Computed values

AgAlTe₂ (silver aluminum telluride) [I4̄2d, tetragonal] by a search for surface states (r2SCAN+rVV10) (remark: may differ on a face or cut of like energy) => calculated energy range of the band gap covered by surface states 0.03 eV, calculated band gap narrowing due to occupied surface states 0.00 eV, calculated extension of empty surface states into the gap from the conduction band edge 0.03 eV
Ta₂Sb₃S₄ [P2₁/m, monoclinic], (001) surface plane by r2SCAN+D4 => E_surf 0.16 J/m²
Y₂MgGeO₆ [R3, rhombohedral] by DFT-r2SCAN => shear modulus μ 81 GPa, modulus of elasticity 201 GPa
Ti₅As₄ (titanium arsenide) [P6₃/mcm, hexagonal], oxygen at an interstitial site by DFT-r2SCAN => binding energy (BE) of one additional O atom 1.85 eV, partial atomic volume of a single added O atom 16.7 Å3, difference in total cell magnetic moment (with minus without one interstitial O atom) 0.00 μB
MgGa₂O₄ (magnesium gallium oxide) [Imma, orthorhombic] by DFT-HSE06 => calculated bandgap 4.60 eV
TaO₂F [Imma, orthorhombic], start: HSE06 by G₀W₀@HSE06 => lowest direct QP gap from one-shot GW starting from HSE06 5.48 eV, difference between the lowest direct and fundamental band gaps (E_dir − Eg) from G₀W₀ on top of HSE06 0.00 eV; vs lab value: TaO2F (perovskite-type with empty A site, Pm-3m): band gap 4.1 eV (powder, diffuse reflectance)
K10H(CH3)(CN2)4 [P-1] by r2SCAN+rVV10 => formation enthalpy -0.52 eV/atom
Mg2Ti3Pd23 [R-3m] by DFT-r2SCAN => net spin moment 0.00 μB/atom
NaMgB₁₃C [Ima2, orthorhombic] by r2SCAN+rVV10 => mean atomic volume 7.8 Å³ per atom
SrSc₈As₄Se₆ [P2/m, monoclinic] by DFT-r2SCAN => bulk modulus B 66 GPa
Tl₃₂BiO₃(PO₄)(P₂O₇)₇ [P3m1, trigonal] by DFT-r2SCAN => crystallographic density Dx 7.61 g cm⁻³, decomposition energy (negative if stable) 53 meV per atom, crystal binding energy relative to isolated atoms 4.40 eV/atom
Ca4GeSeS4 [C2/m] by r2SCAN+rVV10, for its lowest face => specific surface energy 0.58 J/m², ionisation potential (IP) of the facet 3.91 eV
Sr₄GeSi₃O₈(OH)₈ [C2, monoclinic] by HSE06 with spin-orbit coupling where it matters, over all directions => conduction-band effective mass 0.49 m0
Sr₂GaNbO₆ (strontium gallium niobium oxide) [I4/m, tetragonal] by DFT-r2SCAN => formation enthalpy -2.98 eV/atom
RaSn₁₂Te₁₃ (radium tin telluride) [P1, triclinic] by r2SCAN+rVV10 => formation enthalpy -0.39 eV/atom
InMo₃O₆ (indium molybdenum oxide) [P2₁/m, monoclinic] by r2SCAN+rVV10 => mean atomic volume 14.1 Å³ per atom
BeGeSb₂ [I4̄2d, tetragonal], (114) surface plane by r2SCAN+rVV10 => electron affinity Eea calculated with a semilocal XC functional 4.36 eV, ionisation energy I at the semilocal level 4.53 eV
Y₄Ge₃ (yttrium germanide) [I4̄3d, cubic] by r2SCAN+rVV10 => bulk modulus B 74 GPa
MgZn₂O₃ (magnesium zinc oxide) [Cmc2₁, orthorhombic] by DFT-r2SCAN => calculated bandgap 2.19 eV; vs lab value: MgZn2O3 (alloy, P63mc): band gap 3.99 eV (film, optical transmission)
TlZn₂Cl₅ (thallium zinc chloride) [Fd3̄m, cubic], (100) surface plane by r2SCAN+rVV10 (remark: perhaps lowered by a distortion) => E_surf 0.20 J/m²
SiB₃₁P₃₂ [R3m, rhombohedral] by r2SCAN+rVV10 => bulk modulus B 168 GPa
NaNO₃ [Pnma, orthorhombic], (001) surface plane by r2SCAN+rVV10 => E_surf 0.28 J/m²
Ni₆Ta₂Mo₂O₁₇ (nickel tantalum molybdenum oxide) [R32, rhombohedral] by r2SCAN+U+rVV10 => bulk modulus B 88 GPa
Mg₂CdAs₂ (magnesium cadmium arsenide) [Pmma, orthorhombic], (011) surface plane by DFT-r2SCAN => E_surf 0.49 J/m²